| Compound | Space group | Case | Functional | Remark | Result | experiment |
|---|---|---|---|---|---|---|
| Pt5Al | Cmmm | - | r²SCAN+SOC | doubtful: it includes the strain energy of another functional's geometry | heat of formation -0.46 eV/atom | - |
| La6As2SbBi3 | C2/m | -2% equibiaxial strain in (010) | DFT (PBEsol) | - | density of states within about 0.4 eV of the Fermi energy 0.233 states/eV per atom; energy relative to the unstrained structure 9.407 meV/atom; average in-plane normal stress (+ tensile, − compressive) -2.365 GPa | - |
| Cs4TiO4 (cesium titanium oxide) | C2/m | - | r2SCAN meta-GGA | - | heat of formation -1.83 eV/atom | - |
| intermetallic Hf2CrMn | Fm-3m | - | DFT (PBEsol) | - | lattice constant a 6.336 Å; density ρ 12.12 g/cm^3; average nearest-neighbour interatomic distance 2.743 Å; d_min(Cr–first shell) 2.743 Å; longest Cr–X distance (X = first-shell neighbor) 2.743 Å | - |
| CuAg3Si2Se6 | P1 | at 2 GPa | DFT (PBEsol) | - | longest Si–X distance (X = first-shell neighbor) 2.413 Å; ΔV/V0 -5.405 % | - |
| AgZnAsO4 | I-4 | - | r2SCAN meta-GGA | - | heat of formation -1.24 eV/atom | - |
| stannite Cu2CdSiTe4 | - | - | HSE06 hybrid DFT | - | lattice constant a 6.170 Å; c 11.92 Å; density ρ 5.695 g/cm^3; average nearest-neighbour interatomic distance 2.593 Å; d_min(Cu–first shell) 2.599 Å; longest Cu–X distance (X = first-shell neighbor) 2.599 Å | a = 6.12, c = 11.79 Å (tetragonal), density = 5.8811 g/cm³ (tetragonal, calculated from X-ray cell) |
| intermetallic CrPt4Au3 | I4/mmm | - | BEEF-vdW | - | density of states within about 0.2 eV of the Fermi energy 0.694 states/eV per atom; spin polarisation near the Fermi level 25.33 %; largest atomic spin magnetic moment 2.899 Bohr magnetons | - |
| intermetallic Hg2InBi5 | Cm | - | DFT (PBEsol) | - | lattice constant a 9.627 Å; lattice constant b 8.827 Å; c 6.961 Å; density ρ 11.28 g/cm^3; average nearest-neighbour interatomic distance 3.110 Å; ∠(a, c) of the conventional cell 129.0 ° | - |
| COS | R3m | at 0.5 gigapascals | DFT-LDA | without LO-TO splitting | ω_max(Γ) 2032 1/cm | COS (R3m): highest zone-centre phonon = 2004 cm⁻¹ (film, 65 K, infrared transmission at normal incidence) |
| intermetallic Nb8Re | I4/mmm | - | GFN1-xTB (tight binding) | - | elastic modulus C44 53.29 GPa; polycrystalline Poisson's ratio ν (Hill average) 0.307; vL (polycrystal) 4.144 km/s; speed of sound (shear waves, polycrystal) 2.186 km/s; Debye temperature from elastic wave velocities 275.4 K | - |
| picotpaulite (Fe2TlS3) | - | - | r2SCAN meta-GGA | doubtful: it includes the strain energy of another functional's geometry | heat of formation -0.32 eV/atom | - |
| Ag2LiSbTe4 | I-42m | - | WC | doubtful: it includes the strain energy of another functional's geometry | heat of formation -0.12 eV/atom | - |
| V3Al | P4/mmm | - | HSE06 hybrid DFT | - | average volume per atom 13.5 Å^3/atom | - |
| Ba2CdPBi | Cmc21 | - | SCAN+rVV10 | doubtful: it includes the strain energy of another functional's geometry | heat of formation -0.95 eV/atom | - |
| CuAgHgSnTe4 | I-4 | - | DFT (PBEsol) | - | average volume per atom 31.3 Å^3/atom | - |
| intermetallic Sc4AuAg2Al | R-3m | - | HSE06 hybrid DFT | - | density of states within about 0.2 eV of the Fermi energy 0.555 states/eV per atom; G_Hill 41.16 GPa; Young's modulus E in the Hill approximation 107.3 GPa; elastic modulus C11 158.5 GPa; elastic modulus C12 65.45 GPa; elastic modulus C13 48.07 GPa | - |
| In2O3 (indium oxide) | Cmc21 | +3% equibiaxial strain in (001) | HSEsol | doubtful | harmonic mean of the directional hole effective masses 2.893 mₑ | - |
| ZnSc2SnO6 | R3 | - | rigid-ion Morse (force field) | without LO-TO splitting | ω_max(Γ) 760 1/cm | - |
| intermetallic CoV | Pm-3m | -0.5% [110] uniaxial strain | MEAM (force field) | - | average volume per atom 11.3 Å^3/atom | - |
| HfTi5Ga4 | P4/m | - | DFT (PBEsol) | - | heat of formation -0.45 eV/atom | - |
| SnHgZn2S4 (tin mercury zinc sulfide) | I-42m | - | HSE06 hybrid DFT | - | calculated minimum direct band gap 2.230 eV; harmonic mean of the directional hole effective masses 1.327 mₑ | - |
| SiCl2F3I | Cmce | at 2 gigapascals | r²SCAN+D3(BJ) | - | longest Cl–X distance (X = first-shell neighbor) 2.508 Å; ΔV/V0 -11.14 % | - |
| FePt3Pd12 | P4/mmm | at 10 GPa | SOGGA11 | - | density of states within about 0.4 eV of the Fermi energy 1.366 states/eV per atom; spin polarisation near the Fermi level -6.46 %; largest atomic spin magnetic moment 3.193 Bohr magnetons | - |
| Mg6GeO8 | Fm-3m | -1.6% equibiaxial strain in (001) | DFT (PBEsol) | - | conduction-band effective mass 0.36 mₑ | - |
| Mo2TaSe2Te4 | P3m1 | - | rev-vdW-DF2 | - | density of states within about 0.2 eV of the Fermi energy 0.483 states/eV per atom | - |
| C14H12N2O4 | P-1 | at 1.5 gigapascals | HSE06+D3(BJ) | doubtful: the cell's symmetry or starting geometry may have kept it from a lower structure | calculated Eg 3.81 eV | - |
| Ni3Pt5Si4 (nickel platinum silicide) | I-42m | I-42m ordered phase, 42% dissimilar pairs | LAK | doubtful: it includes the strain energy of another functional's geometry | heat of formation -0.58 eV/atom | - |
| intermetallic Ti2Mo8AlNi | P-1 | - | HSE06 hybrid DFT | - | average volume per atom 15.1 Å^3/atom | - |
| intermetallic ZrRhPdCu | Pmmm | - | OFR2 | - | density of states within about 0.2 eV of the Fermi energy 0.212 states/eV per atom; Fermi velocity averaged over the Fermi surface 3.884 10⁵ m/s | - |
| Sn2WSe4Te2 | P3m1 | - | r²SCAN+rVV10 | - | heat of formation -0.11 eV/atom | - |
| CoIrAl2 | I4/mmm | on the lattice of CoNiAl2 | revTPSS | - | density of states within about 0.2 eV of the Fermi energy 0.353 states/eV per atom | - |